Computed values

Calculations on NbRu3Al2 (Cmmm) with r²SCAN yield a mean atomic volume of 14 A^3/atom.

With r²SCAN+SOC, we obtain for ordered Sn₀.₁Ge₀.₃Si₀.₆ (R3m) (-1.2% biaxial strain parallel to (0001)) a mean atomic volume of 22 A^3/atom.

With GGA-PBEsol, we obtain for ZrAuAg₂ (Pmm2) a mean atomic volume of 18 A^3/atom.

With GGA-PBEsol, we obtain for ordered Sn₀.₂Ge₀.₁Si₀.₇ (Imm2) a mean atomic volume of 23 A^3/atom.

With r²SCAN+SOC, we obtain for TlScCdF₆ (P312) a mean atomic volume of 18 A^3/atom.

Calculations on BaRhCu₂ (R3m) with GGA-PBEsol yield a mean atomic volume of 21 A^3/atom.

Calculations on CsMgRhCl6 (P312) with r²SCAN yield a mean atomic volume of 30 A^3/atom.

With r²SCAN+rVV10, we obtain for marcasite-type NiSe2 (Pnnm) a mean atomic volume of 18 A^3/atom. As measured, NiSe2 (Pa-3) has a volume of 17.67 Å³/atom (diffraction).

With LDA, we obtain for HfNi2Cu (I-4m2) a mean atomic volume of 12 A^3/atom.

With LDA, we obtain for Sr₂MgS₃ (P3̄m1) a mean atomic volume of 23 A^3/atom.

With GGA-PBEsol, we obtain for Hf₂VPt (Fm3̄m) a mean atomic volume of 17 A^3/atom.

Calculations on Nb6NiPt (Pm-3) with HSE yield a mean atomic volume of 17 A^3/atom.

With GGA-PBEsol, we obtain for BaPb₃O₄ (I4mm) (+0.75% [100] uniaxial strain) a mean atomic volume of 20 A^3/atom.

With MACE-MPA-0 (machine-learned potential), we obtain for HfRuCoZn (F4̄3m) a mean atomic volume of 15 A^3/atom.

Calculations on MgSe (P4₂/mnm) with LDA yield a mean atomic volume of 27 A^3/atom.

With LDA, we obtain for MoBr₆ (R3̄) (under 8 GPa pressure) a mean atomic volume of 22 A^3/atom.

With r²SCAN, we obtain for TiZr₂MoN₄ (P3m1) (remark: doubtful) a mean atomic volume of 11 A^3/atom.

With r²SCAN, we obtain for C54 NbSi₂ a mean atomic volume of 15 A^3/atom. Experiment gives NbSi2 (P6222) a volume of 14.60 Å³/atom (diffraction).

With r²SCAN, we obtain for SrZrO₃ (R3̄c) a mean atomic volume of 14 A^3/atom. When SrZrO3 (Pnma) is measured, the volume is 13.79 Å³/atom (diffraction).

Calculations on Rh₈PdPt (P4/m) with HSE yield a mean atomic volume of 14 A^3/atom.

With GGA-PBEsol, we obtain for YTlTe₂ (C2/m) a mean atomic volume of 33 A^3/atom.

Calculations on TiNi₂ (Cmcm) (-1% [010] uniaxial strain) with r²SCAN yield a mean atomic volume of 12 A^3/atom.

With HSE, we obtain for Pd₅In (P6̄m2) a mean atomic volume of 16 A^3/atom.

With PET-OMAD-S (machine-learned potential), we obtain for ordered Ge₀.₇₅Sn₀.₂₅C (Pm) a mean atomic volume of 14 A^3/atom.